Al2 La1 O6 Y1 (P4/mmm) by GGA-PBEsol -> shear modulus (Hill average) 142.1 GPa, Young's modulus (Hill average) 348.3 GPa, elastic constant C11 377.5 GPa, elastic constant C12 133.9 GPa, elastic constant C13 126.2 GPa
Ge3 Ni2 Pd2 Si1 (Pm) by PET-OMat-S (machine-learned potential) -> shear modulus (Hill average) 45.53 GPa, Young's modulus (Hill average) 122.1 GPa
layered LiCoO2 (R-3m) by GGA-PBEsol -> shear modulus (Hill average) 90.22 GPa, Young's modulus (Hill average) 227.4 GPa, elastic constant C11 367.1 GPa, elastic constant C12 112.2 GPa, elastic constant C13 73.16 GPa [measured: shear modulus = 80 GPa (pulse-echo ultrasound), Young's modulus = 198 GPa (pulse-echo ultrasound)]
Cs2TlGaF6 (Fm-3m) by GGA-PBE -> shear modulus (Hill average) 12.81 GPa, Young's modulus (Hill average) 34.19 GPa, elastic constant C11 61.48 GPa, elastic constant C12 21.00 GPa, elastic constant C44 9.35 GPa
C2 Si1 Sn1 (R3m) by PET-OMat-S (machine-learned potential) -> shear modulus (Hill average) 118.0 GPa, Young's modulus (Hill average) 283.1 GPa, elastic constant C11 323.5 GPa, elastic constant C12 75.82 GPa, elastic constant C13 57.74 GPa, elastic constant C33 382.1 GPa
C1 Mo2 N3 Ta2 (C2/m) by MACE-MPA-0 (machine-learned potential) (remark: doubtful: it relaxed to a cell whose proportions differ from the given one's by over 8%) -> shear modulus (Hill average) 112.1 GPa, Young's modulus (Hill average) 297.2 GPa, Poisson's ratio (Hill average) 0.326, longitudinal speed of sound in a polycrystal 6.083 km/s, transverse speed of sound in a polycrystal 3.089 km/s, elastic Debye temperature 467.1 K
Al3 O6 Y1 (R-3) by GGA-PBEsol -> shear modulus (Hill average) 97.95 GPa, Young's modulus (Hill average) 246.4 GPa, elastic constant C11 360.1 GPa, elastic constant C12 97.98 GPa, elastic constant C13 73.71 GPa
Zn2Hg2SeTe3 (Pm) by SevenNet-0 (machine-learned potential) -> shear modulus (Hill average) 11.67 GPa, Young's modulus (Hill average) 31.94 GPa
alpha-moly disilicide (I4/mmm) by PET-MAD-S 1.6 (machine-learned potential) -> shear modulus (Hill average) 182.7 GPa, Young's modulus (Hill average) 413.5 GPa, energy relative to the P6222 structure -32.03 meV/atom [measured: shear modulus = 166.5 GPa (tetragonal, about 96% dense, 6.041 g/cc), Young's modulus = 406.9 GPa (ceramic, about 5% porosity, sintered)]
Li1 Se1 Sn1 Te1 (R3m) by PET-OMat-S (machine-learned potential) -> shear modulus (Hill average) 19.25 GPa, Young's modulus (Hill average) 48.44 GPa, elastic constant C11 63.86 GPa, elastic constant C12 27.84 GPa, elastic constant C13 16.69 GPa, elastic constant C33 53.81 GPa
Hg5 Mg1 S3 Se3 (Pm) by MACE-MPA-0 (machine-learned potential) -> shear modulus (Hill average) 14.16 GPa, Young's modulus (Hill average) 38.35 GPa, Poisson's ratio (Hill average) 0.354, longitudinal speed of sound in a polycrystal 3.071 km/s, transverse speed of sound in a polycrystal 1.461 km/s, elastic Debye temperature 160.4 K
S3 Se1 Zr2 (P3m1) by GFN1-xTB (tight binding) (remark: doubtful: it relaxed to a cell whose proportions differ from the given one's by over 8%) -> shear modulus (Hill average) 17.51 GPa, Young's modulus (Hill average) 47.20 GPa, elastic constant C11 109.7 GPa, elastic constant C12 51.15 GPa, elastic constant C13 23.31 GPa
FeMn2CGa (P4/mmm) by PET-OMat-S (machine-learned potential) -> shear modulus (Hill average) 80.78 GPa, Young's modulus (Hill average) 203.2 GPa, elastic constant C11 295.0 GPa, elastic constant C12 58.10 GPa, elastic constant C13 60.21 GPa, elastic constant C33 313.5 GPa
defect chalcopyrite CdGa2S4 (I-4) by r²SCAN -> shear modulus (Hill average) 23.23 GPa, Young's modulus (Hill average) 59.16 GPa, elastic constant C11 63.46 GPa, elastic constant C12 28.66 GPa, elastic constant C13 36.78 GPa
Co1 Fe2 Ni1 (R3m) by EAM (force field) -> shear modulus (Hill average) 45.17 GPa, Young's modulus (Hill average) 122.3 GPa, elastic constant C11 250.1 GPa, elastic constant C12 103.0 GPa, elastic constant C13 69.85 GPa, elastic constant C33 270.2 GPa
F2 Mg1 N2 Sc2 (F-43m) by SevenNet-0 (machine-learned potential) -> shear modulus (Hill average) 29.99 GPa, Young's modulus (Hill average) 81.52 GPa, elastic constant C11 126.2 GPa, elastic constant C12 81.58 GPa, elastic constant C44 36.58 GPa, Poisson's ratio (Hill average) 0.359
SnGe (F-43m) by GFN1-xTB (tight binding) -> shear modulus (Hill average) 22.37 GPa, Young's modulus (Hill average) 60.20 GPa, energy relative to the P-3m1 structure -87.56 meV/atom, Poisson's ratio (Hill average) 0.345, Vickers hardness (empirical estimate) 3.378 GPa, longitudinal speed of sound in a polycrystal 4.107 km/s
Ag2InAlSe4 (Ama2) by MACE-MPA-0 (machine-learned potential) -> shear modulus (Hill average) 11.62 GPa, Young's modulus (Hill average) 32.01 GPa, highest zone-centre vibration of the computed cell 384.7 cm⁻¹, energy relative to the I-4 order 41.08 meV/atom, Poisson's ratio (Hill average) 0.378, longitudinal speed of sound in a polycrystal 3.391 km/s
Ca2 Cd1 Cu1 S4 (P4/mmm) by PET-OMAD-S (machine-learned potential) -> shear modulus (Hill average) 33.63 GPa, Young's modulus (Hill average) 87.00 GPa, elastic constant C11 144.0 GPa, elastic constant C12 32.89 GPa, elastic constant C13 32.55 GPa, elastic constant C33 147.6 GPa
c-sodium tetraselenophosphate by PET-OMAD-S (machine-learned potential) -> shear modulus (Hill average) 7.55 GPa, Young's modulus (Hill average) 20.44 GPa, elastic constant C11 39.05 GPa, elastic constant C12 15.59 GPa, elastic constant C44 5.58 GPa, Poisson's ratio (Hill average) 0.354
Al1 Ga3 N6 Y2 (Cm) by PET-OMAD-S (machine-learned potential) -> shear modulus (Hill average) 59.14 GPa, Young's modulus (Hill average) 157.0 GPa, Poisson's ratio (Hill average) 0.327, longitudinal speed of sound in a polycrystal 6.603 km/s, transverse speed of sound in a polycrystal 3.345 km/s, elastic Debye temperature 474.3 K
C1 Ca1 N1 P1 (R3m) by MACE-MPA-0 (machine-learned potential) -> shear modulus (Hill average) 6.72 GPa, Young's modulus (Hill average) 19.14 GPa, elastic constant C11 50.92 GPa, elastic constant C12 25.80 GPa, elastic constant C13 39.42 GPa, elastic constant C33 99.85 GPa
rutile NiF2 (P42/mnm) by CHGNet 0.3.0 (machine-learned potential) -> shear modulus (Hill average) 21.35 GPa, Young's modulus (Hill average) 58.10 GPa, Poisson's ratio (Hill average) 0.360, longitudinal speed of sound in a polycrystal 4.591 km/s, transverse speed of sound in a polycrystal 2.146 km/s, elastic Debye temperature 318.3 K [measured: shear modulus = 45.9 GPa (rutile, 300 K, Hill average from single-crystal elastic constants, ultrasonic pulse), Poisson's ratio = 0.331 (rutile, 300 K, Hill average from single-crystal elastic constants, ultrasonic pulse), longitudinal speed of sound = 6.147 km/s (rutile, 300 K, isotropic Hill average from single-crystal elastic constants, ultrasonic pulse), transverse speed of sound = 3.088 km/s (rutile, 300 K, isotropic Hill average from single-crystal elastic constants, ultrasonic pulse), Debye temperature = 459 K (single crystal, from elastic constants)]
C1 Mo1 V1 (P3m1) by PET-OMat-S (machine-learned potential) -> shear modulus (Hill average) 115.7 GPa, Young's modulus (Hill average) 298.0 GPa, elastic constant C11 449.4 GPa, elastic constant C12 124.4 GPa, elastic constant C13 145.0 GPa, elastic constant C33 386.8 GPa